Simulation summary

magnesite (MgCO3) in R-3c, biaxially strained by -0.5% in the (0001) plane by PBEsol => lattice constant a 4.625 Å, lattice constant c 14.95 Å, density 3.034 g/cm³, mean distance to the nearest neighbour 1.452 Å, shortest distance from C to its first shell of neighbours 1.292 Å, longest distance from C to its first shell of neighbours 1.292 Å [expt.: unstrained MgCO3 (magnesite, R-3c): a = 4.633, c = 15.016 Å (synthetic); unstrained MgCO3 (trigonal, R-3c): density = 2958 kg/m³ (298 K)]
orthorhombic FeAs2 in Pnnm by PBEsol => lattice constant a 5.249 Å, lattice constant b 5.914 Å, lattice constant c 2.842 Å, density 7.744 g/cm³, mean distance to the nearest neighbour 2.328 Å, shortest distance from As to its first shell of neighbours 2.328 Å [expt.: a = 5.301, b = 5.986, c = 2.882 Å (powder, on the paper's own axes), density = 7.4 g/cm³ (loellingite)]
cubic BN in F-43m, at 20 GPa by PBEsol => lattice constant a 3.551 Å, density 3.681 g/cm³, mean distance to the nearest neighbour 1.538 Å, shortest distance from B to its first shell of neighbours 1.538 Å, longest distance from B to its first shell of neighbours 1.538 Å, change in volume -4.632 % [expt.: BN (cubic (fcc), F-43m) at ambient pressure: a = 3.615 Å; BN (cubic, F-43m) at ambient pressure: density = 3.5 g/cm³ (298 K)]
epsilon-HfH2, biaxially strained by -0.8% in the (001) plane by PBEsol => lattice constant a 3.438 Å, lattice constant c 4.278 Å, density 11.85 g/cm³, mean distance to the nearest neighbour 2.025 Å, shortest distance from H to its first shell of neighbours 2.025 Å, longest distance from H to its first shell of neighbours 2.139 Å [expt.: unstrained HfH2 (I4/mmm): a = 3.478, c = 4.361 Å (diffraction); unstrained HfH2 (tetragonal, I4/mmm): density = 11.4 g/cm³ (298 K)]
Ag, at 3 GPa by PBEsol => lattice constant a 4.021 Å, density 11.02 g/cm³, mean distance to the nearest neighbour 2.843 Å, shortest distance from Ag to its first shell of neighbours 2.843 Å, longest distance from Ag to its first shell of neighbours 2.843 Å, change in volume -2.331 % [expt.: Ag (Fm-3m) at ambient pressure: density = 10490 kg/m³ (>99% pure); Ag (fcc, Fm-3m) at ambient pressure: a = 4.078 Å (293 K)]
alpha-Zr2N2S, at 2 GPa by PBEsol => lattice constant a 3.583 Å, lattice constant c 6.340 Å, density 5.715 g/cm³, mean distance to the nearest neighbour 2.250 Å, shortest distance from Zr to its first shell of neighbours 2.116 Å, longest distance from Zr to its first shell of neighbours 2.164 Å [expt.: Zr2N2S (P-3m1) at ambient pressure: a = 3.605, c = 6.412 Å (diffraction)]
hcp Zn in P63/mmc by PBEsol (remark: doubtful: the k-mesh, or the interpolation on it, may be too coarse) => lattice constant a 2.637 Å, lattice constant c 4.652 Å, density 7.750 g/cm³, mean distance to the nearest neighbour 2.637 Å, shortest distance from Zn to its first shell of neighbours 2.637 Å, longest distance from Zn to its first shell of neighbours 2.780 Å [expt.: a = 2.665, c = 4.947 Å (hcp, 298 K), density = 7.133 g/cm³ (hexagonal, 293 K)]
trigonal ordered ZnS0.5Se0.5 in P3m1, biaxially strained by -1% in the (0001) plane by PBEsol => lattice constant a 3.836 Å, lattice constant c 6.411 Å, density 4.915 g/cm³, mean distance to the nearest neighbour 2.339 Å, shortest distance from Se to its first shell of neighbours 2.398 Å, longest distance from Se to its first shell of neighbours 2.439 Å